First-principles data

BiAsS3 (Pna21) | r2SCAN meta-GGA | cell volume per atom 26 Å³ per atom
Nd2O3 (P-3m1), start: r²SCAN | GW (G0W0@r2SCAN) (remark: 4f levels left out) | theoretical band-gap energy 5.8 eV [observed: band gap 4.8 eV (optical spectra)]
BaSrZnWO6 (F-43m) | HSE06 hybrid DFT | theoretical band-gap energy 4.6 eV [observed: BaSrZnWO6 (Fm-3m): band gap 3.5 eV (powder, 295 K, diffuse reflectance)]
Cs₂TeSe₂ (Cmc2₁) | r2SCAN+rVV10 | E_form -1.0 eV/atom
PbMo6S8 (R-3), (10-11) surface | r2SCAN meta-GGA | electron work function 4.5 eV
Pd₃Co₄ (I4/mmm) | r2SCAN meta-GGA | shear modulus 83 GPa | modulus of elasticity 218 GPa
Bi₂SnSe (R-3m) | r2SCAN+rVV10 | density 8.70 g/cm³ | energy above the convex hull of competing phases 180 meV/atom | cohesive energy per atom 2.87 eV/atom | DOS(E_F) 0.07 per eV per atom
Th₄Si₃S (100) (I4/mmm) | r2SCAN meta-GGA | E_surf 0.9 J/m2
In₂BiTe₃ (Immm) | r2SCAN meta-GGA | net magnetization 0.0 μB per atom
TiScP (101) (Pnma) | r2SCAN meta-GGA | electron work function 3.4 eV
Cd₂Hg (111) (I4/mmm) | r2SCAN+rVV10 | electron work function 4.1 eV
ordered Mg₀.₈Zn₀.₂O (I4/m) | r2SCAN meta-GGA | hole self-trapping energy 0.489 eV | self-trapped hole level depth 1.23 eV
AgIrBaH₆ (F-43m) | HSE06 hybrid DFT | theoretical minimum direct band gap 4.63 eV
Bi₂Rb₃I₆Cl₃ (P-3m1) | r2SCAN+rVV10 | density 4.45 g/cm³ | energy above the convex hull of competing phases 46 meV/atom | cohesive energy per atom 2.67 eV/atom
InZn₂AgPo₄ (I-4), nonmagnetic calculation | HSE06 hybrid DFT | cell volume per atom 35 Å³ per atom
Ti₆Bi₇PrO₂₄ (P1) | r2SCAN meta-GGA | bulk modulus 89 GPa